monoclinic B6N5Sb (space group Cm, No. 8) was studied in GFN1-xTB (tight binding) (remark: doubtful: it relaxed to a cell whose proportions differ from the given one's by over 8%), where its volume equals 11.5 Å³/atom.

rhombohedral LiCr3Fe2O8 (space group R3m, No. 160) was studied in PBE+U, where its volume equals 10.7 Å³/atom.

Within PBEsol, NaCl-type tin antimonide is found to have a volume of 28.2 Å³/atom. When SnSb (Fm-3m) is measured, the volume is 28.79 Å³/atom (diffraction).

Within PBE, monoclinic SnGe6Pb (space group Pm, No. 6) (biaxial ε_∥ = -1%, (100) plane) is found to have a volume of 27.3 Å³/atom.